Computed values

We ran DFT (r2SCAN) on MoGa2Si (P1, No. 1) and found that its volume is 14.5 Å³ per atom.
We ran DFT (r2SCAN) on RuOs2O6 (P42/mnm) and found that its volume is 10.6 Å³ per atom.
When WNi3P4 (P-6m2, No. 187) is calculated with r2SCAN+rVV10, the volume is 12.9 Å³ per atom.
When Fe2SBr2 (Cmc2_1, No. 36) is calculated with r2SCAN+rVV10, the volume is 24.1 Å³ per atom.
We ran DFT (r2SCAN) on MoNiIrSi2 (P2_1/m, No. 11) and found that its volume is 13.3 Å³ per atom.
When In2Sb2Te3 (R-3m) is calculated with rev-vdW-DF2, the volume is 31.0 Å³ per atom.
We ran DFT (r2SCAN) on YRuVO6 (P-1, No. 2) and found that its volume is 12.2 Å³ per atom.
When CaScIO6 (P-31c, No. 163) is calculated with DFT (r2SCAN), the volume is 13.3 Å³ per atom.
Experiment gives BaCu3O4 (Cmmm) a volume of 14.80 Å³/atom (diffraction). We ran DFT (r2SCAN) on BaCu3O4 (P4/mmm, No. 123) and found that its volume is 14.9 Å³ per atom.
When TlRuO4 (P2_1/c, No. 14) is calculated with hybrid DFT (HSE06), the volume is 12.0 Å³ per atom.
We ran DFT (r2SCAN) on TaAs (I41md) and found that its volume is 17.3 Å³ per atom.
We ran r2SCAN+rVV10 on Ag2TaXeF11 (P1) and found that its volume is 15.0 Å³ per atom.
When Nb2SeO6 (P21) is calculated with r2SCAN+rVV10, the volume is 14.0 Å³ per atom.
When Sr2MoOS3 (P1, No. 1) is calculated with DFT (r2SCAN), the volume is 21.6 Å³ per atom.
We ran DFT (r2SCAN) on Cr5B2 (Cmmm, No. 65) (treated as non-magnetic) and found that its volume is 9.6 Å³ per atom.
When Ca2TiSe4 (P1) is calculated with DFT (r2SCAN), the volume is 25.7 Å³ per atom.
When ScAgC (Ama2, No. 40) is calculated with DFT (r2SCAN), the volume is 14.6 Å³ per atom.
We ran DFT (r2SCAN) on CrCoNiCuH4 (I-4m2, No. 119) and found that its volume is 6.8 Å³ per atom.
When V3AlBi (I4/mmm, No. 139) is calculated with r2SCAN+rVV10, the volume is 17.2 Å³ per atom.
We ran DFT (r2SCAN) on Ba2SrGe2 (R3) and found that its volume is 38.2 Å³ per atom.
We ran DFT (r2SCAN) on GaGe3N5 (C2/m, No. 12) and found that its volume is 13.2 Å³ per atom.
We ran r2SCAN+rVV10 on Hf6AlP2 (P-62m) and found that its volume is 18.4 Å³ per atom.
When Cu2FeAlO4 (P-3m1, No. 164) is calculated with r2SCAN+U, the volume is 10.7 Å³ per atom.
As measured, VO (Fm-3m) has a volume of 8.74 Å³/atom (diffraction). We ran DFT (r2SCAN) on VO (Pm-3m) and found that its volume is 9.9 Å³ per atom.
We ran r2SCANh on CuTaWO6 (P-421m) and found that its volume is 11.7 Å³ per atom.
We ran r2SCAN+rVV10 on CrNCl (Pmmn) and found that its volume is 15.6 Å³ per atom.
We ran DFT (r2SCAN) on Fe3Co2Be (P4/mmm, No. 123) and found that its volume is 10.9 Å³ per atom.
We ran DFT (r2SCAN) on Y2O2(CN2) (yttrium oxide carbodiimide) (Immm, No. 71) and found that its volume is 16.9 Å³ per atom.
We ran DFT (r2SCAN) on K2MgMn2P2F2 (I4/mmm, No. 139) and found that its volume is 16.9 Å³ per atom.
Experiment gives Ag2PdO2 (Immm) a volume of 13.56 Å³/atom (diffraction). We ran DFT (r2SCAN) on Ag2PdO2 (Immm, No. 71) and found that its volume is 13.6 Å³ per atom.
Experiment gives K3Hg(NO2)4(NO3) (Pnma) a volume of 15.33 Å³/atom (diffraction). We ran r2SCAN+rVV10 on K3Hg(NO2)4(NO3) (Pnma, No. 62) and found that its volume is 14.3 Å³ per atom.
When ZnFe2V3O11 (P-1, No. 2) is calculated with r2SCAN+U, the volume is 12.3 Å³ per atom.